{"formula": "S2 Se2 Ti1 Zr1", "case": "2D sheet, +2% uniaxial strain along the shortest lattice vector", "xc": "PBEsol", "remark": "doubtful", "electronic DOS in a window of about ±0.2 eV centered on the Fermi energy [states/eV per atom]": 0.104}
{"formula": "α-GaPO4", "sg": "P3121", "expt.": "volume 12.60 Å³/atom (173 K, diffraction)", "xc": "MACE-MPA-0 (machine-learned potential)", "atomic volume [Å3/atom]": 13.8}